First-principles data

Task: estimate the rev-vdW-DF2 result for CdI2-type hafnium(IV) sulfide (-0.75% uniaxial strain along [11-20]).
Answer: calculated direct band gap 1.815 eV

Task: estimate the hybrid DFT (HSE06) result for tetragonal Mg₂CdZnSe₄ in I4̄2m (on the lattice of Mg2CdZnS4).
Answer: calculated direct band gap 3.209 eV

Task: estimate the DFT (r2SCAN) result for monoclinic CdZn₃Se₂Te₂ in Cm.
Answer: calculated direct band gap 1.095 eV

Q: What does PBE0 give for PbGeO4 in I41md (on the lattice of SnGeO4)?
A: The calculated direct band gap is 3.096 eV.

Q: What does hybrid DFT (HSE06) give for orthorhombic BaCaCdAs₂ in Cmc2₁?
A: The calculated direct band gap is 1.367 eV.

Task: estimate the HISS+SOC result for tetragonal Na₃H₂At in I4/mmm (-2% biaxial strain in the (001) plane).
Answer: calculated direct band gap 4.492 eV

Task: estimate the DD-r2SCANH result for rhombohedral CdPbF₆ in R3̄.
Answer: calculated direct band gap 6.928 eV

Q: What does r2SCAN+D3(BJ) give for monoclinic Zr₂PbGeS₆Se₂ in Cm?
A: The calculated direct band gap is 0.902 eV.

Q: What does r2SCANh give for ScAlO3 in P21/m?
A: The calculated direct band gap is 6.660 eV.

Task: estimate the r2SCAN+rVV10 result for AlBN2 in Pm (+3.6% biaxial strain in the (100) plane, other dimensions held).
Answer: calculated direct band gap 3.569 eV

Q: What does HSEsol give for trigonal InGa₂Al₃Sb₆ in P3m1 (at 4 GPa)?
A: The calculated direct band gap is 1.012 eV.

Q: What does r2SCANh give for tetragonal indium(II) oxide (InO) in I4/mmm (-1% biaxial strain in the (001) plane)?
A: The calculated direct band gap is 1.802 eV.

Task: estimate the M11 result for monoclinic CsRbNa₂BrCl₃ in Cm.
Answer: calculated direct band gap 9.636 eV

Task: estimate the HISS result for trigonal In₃Al₃NP₅ in P3m1 (at 3 GPa).
Answer: calculated direct band gap 0.700 eV

Task: estimate the DFT-PBEsol result for cubic double perovskite strontium aluminum tantalate (+3% biaxial strain in the (110) plane, other dimensions held).
Answer: calculated direct band gap 3.440 eV

Q: What does DD-r2SCANH give for Ba2CaZn3O3S3 in R3 (-4.5% biaxial strain in the (0001) plane)?
A: The calculated direct band gap is 4.812 eV.

Q: What does GW (G0W0@r2SCAN) give for Ca3Al2O6 in I4/mmm (at 6 GPa)?
A: The calculated direct band gap is 4.960 eV.

Task: estimate the evGW@r2SCAN result for rhombohedral Rb₃AuC₄N₄ in R3c (on the lattice of K3AuC4N4).
Answer: calculated direct band gap 7.587 eV

Q: What does hybrid DFT (HSE06) give for rhombohedral Ga₅PAs₂Sb₂ in R3m?
A: The calculated direct band gap is 0.200 eV.

Experiment gives CaF2 (Fm-3m) a smallest direct gap of 12.1 eV (far-UV reflectance).
Task: estimate the sX-LDA result for CaF2 in Pnnm.
Answer: calculated direct band gap 8.927 eV

Q: What does TASK give for orthorhombic HfSiC₂ in Pmc2₁ (-3.6% biaxial strain in the (001) plane)?
A: The calculated direct band gap is 0.952 eV.

In the lab, ZnO (P63mc) shows a band gap of 3.37 eV (300 K).
Q: What does BLYP give for wurtzite zinc monoxide?
A: The calculated direct band gap is 0.987 eV.

Q: What does DFT (r2SCAN) give for wurtzite-derived Mg₂SbN₃ in Cmc2₁ (-2.4% uniaxial strain along [001])?
A: The calculated direct band gap is 1.935 eV.

Task: estimate the HSE06+D3(BJ) result for trigonal Hf₄TiS₆Se₄ in P3m1 (-0.5% uniaxial strain along [1-100]).
Answer: calculated direct band gap 0.937 eV, strain energy E_s 0.237 meV/atom and uniaxial stress (+ tensile, − compressive) -0.701 GPa